Computed values

LiYAgP₂ in Pmmm, no. 47 (+1% uniaxial strain parallel to [010]) was studied in DFT (PBEsol), where its lattice parameter a equals 3.844 Å, its lattice constant b equals 3.945 Å, its lattice parameter c equals 5.539 Å, its ρ equals 5.253 g/cm³, its mean nearest-neighbour distance equals 2.501 Å and its shortest center-to-vertex distance in the P coordination polyhedron equals 2.208 Å.
Within GFN1-xTB (tight binding), Ti₃HfCN₃ in R3m, no. 160 (-1% biaxial strain parallel to (0001)) is found to have a cell volume per atom of 10 Å³/atom.
YAl3O6 in C2/m was studied in MACE-MPA-0 (machine-learned potential), where its cell volume per atom equals 12 Å³/atom.
YGaN₂ in P3m1, no. 156 was studied in GW (G0W0 from PBE), where its theoretical bandgap energy equals 1.5 eV.
Ge2BiGaTe5 in R3m was studied in r2SCAN+rVV10 (remark: doubtful: it includes the strain energy of another functional's geometry), where its formation enthalpy equals -0.1 eV/atom.
Within DFT (PBEsol), Si8C3Ge5 in Cm (+2.4% biaxial strain in the (001) plane, other dimensions held) is found to have an electronic density of states near the Fermi level (within about 0.4 eV) of 0.153 states/eV per atom and an average of the two in-plane principal stresses (tension taken as positive) of 5.649 GPa.
Within MACE-MPA-0 (machine-learned potential), In₂GaAl₂P₅ in Cm, no. 8 (-3% biaxial strain parallel to (001)) is found to have a cell volume per atom of 22 Å³/atom.
Within r2SCAN meta-GGA, Ti₃NiPd₂Ge₃ in Amm2, no. 38 (remark: doubtful: it includes the strain energy of another functional's geometry) is found to have a formation enthalpy of -0.7 eV/atom.
KBiHf₂O₆ in P4/mmm, no. 123 was studied in DFT (PBE), where its me* equals 0.45 m_0.
Within MS2, a two-dimensional crystal of SnSSe (remark: doubtful) is found to have a me* of 0.35 m_0.
LuNbO₄ in P4̄m2, no. 115 was studied in DFT (PBEsol), where its theoretical Eg (direct) equals 1.968 eV.
Sr2HfZrO6 in Fm-3m was studied in SCAN, where its reciprocal of the direction-averaged inverse hole effective mass equals 1.259 m_0.
Al2AsSb in P-4m2 was studied in DFT (PBE), where its lowest zone-center optical phonon frequency (negative if imaginary) equals 78.49 cm^-1.
RuPdSn₈ in I4̄c2, no. 120 was studied in vdW-DF-cx, where its cell volume per atom equals 24 Å³/atom.
LaScO₃ in Pmm2, no. 25 was studied in DFT (PBE), where its cell volume per atom equals 15 Å³/atom. In the lab, LaScO3 (Pnma) shows a volume of 13.31 Å³/atom (diffraction).
Sc₇InN₈ in P2/m, no. 10 (-2.4% uniaxial strain parallel to [001]) was studied in DFT (PBE), where its E_strain equals 7.932 meV per atom and its uniaxial stress σ (positive in tension) equals -8.807 GPa.
Within DFT (PBEsol), SrCaRu₂O₆ in I4̄2m, no. 121 is found to have a formation enthalpy of -1.9 eV/atom.
Mg5Cu2O7 in C2/m was studied in HSE03, where its magnetization M equals 0.1 μB/atom.
ZnInAl in P4mm was studied in DFT (PBEsol), where its electronic density of states near the Fermi level (within about 0.2 eV) equals 0.358 states/eV per atom and its mean Fermi velocity ⟨vF⟩ equals 9.698 10⁵ m/s.
PbRuS₄ in Cmmm, no. 65 was studied in r2SCAN meta-GGA, where its magnetization M equals 0.0 μB/atom.
WZ InP was studied in r2SCAN meta-GGA, where its lattice parameter a equals 4.168 Å, its lattice parameter c equals 6.842 Å, its ρ equals 4.705 g/cm³ and its mean nearest-neighbour distance equals 2.555 Å. In the lab, InP (F-43m) shows a density of 4.78 g/cm³ (single crystal, 298 K). In the lab, InP (P63mc) shows a = 4.142, c = 6.801 Å (nanostructure, X-ray diffraction).
LiBO2 in P21/c (-1.5% uniaxial strain along [001]) was studied in DFT (PBEsol), where its me* equals 0.62 m_0.
Mn₂FeNi₃ in Pmmm, no. 47 was studied in DFT (PBEsol), where its magnetization M equals 1.9 μB/atom.
CaCdPF in P4/nmm, no. 129 was studied in r2SCAN+rVV10+SOC, where its theoretical Eg (direct) equals 1.650 eV.